{"compound": "NbRhCu4 intermetallic", "space_group": "F-43m, #216", "method": "SevenNet-l3i5 (machine-learned potential)", "vL (polycrystal) [km/s]": 5.293, "polycrystalline shear wave velocity [km/s]": 2.407, "Debye characteristic temperature from elastic data [K]": 344.2}
{"compound": "HgCr2O4 (mercury chromium oxide)", "space_group": "I4_1/amd, #141", "measured": "HgCr2O4 (Fd-3m): ordered moment 1.74 μB (for Cr, assuming a single magnetic phase, at a low temperature, by neutron diffraction, on a polycrystal)", "method": "r²SCAN+rVV10", "largest atomic spin magnetic moment [μ_B]": 2.429}
{"compound": "RbBaHgBi intermetallic", "space_group": "F-43m, #216", "method": "TPSS", "CBM effective mass [m0]": 0.18}
{"compound": "Nb5Si3 (niobium silicide)", "space_group": "I4/mcm, #140", "system": "at 4 GPa", "measured": "Nb5Si3 (I4/mcm) at ambient pressure: volume 15.91 Å³/atom (diffraction)", "method": "r²SCAN", "average volume per atom [Å³/atom]": 15.8}